{"compound": "trigonal GaGeSe", "space_group": "P-3m1, No. 164", "method": "r²SCAN+rVV10", "calculated minimum direct band gap [eV]": 0.73}
{"compound": "rhombohedral InAsO3", "space_group": "R-3, No. 148", "method": "HSE06", "calculated minimum direct band gap [eV]": 1.20}
{"compound": "tetragonal K2CdBr2F2", "space_group": "I4/mmm, No. 139", "method": "HSE06", "calculated minimum direct band gap [eV]": 4.67}
{"compound": "monoclinic CsSiBr3", "space_group": "P21/m, No. 11", "method": "r²SCAN+rVV10", "calculated minimum direct band gap [eV]": 3.37}
{"compound": "rhombohedral ScAlCO", "space_group": "R-3m, No. 166", "method": "r²SCANh", "calculated minimum direct band gap [eV]": 2.19, "mass per unit volume [g/cc]": 3.59}
{"compound": "ceria (CeO2)", "space_group": "Fm-3m, No. 225", "method": "HSE06", "calculated minimum direct band gap [eV]": 3.71, "measured": "smallest direct gap = 3.27 eV (cubic fluorite, powder, UV-vis absorption)"}
{"compound": "Cs2Na3InO4", "space_group": "Ibam", "method": "HSE06", "calculated minimum direct band gap [eV]": 3.54}
{"compound": "PbAuBr3", "space_group": "P21/c", "method": "HSE06", "calculated minimum direct band gap [eV]": 3.47}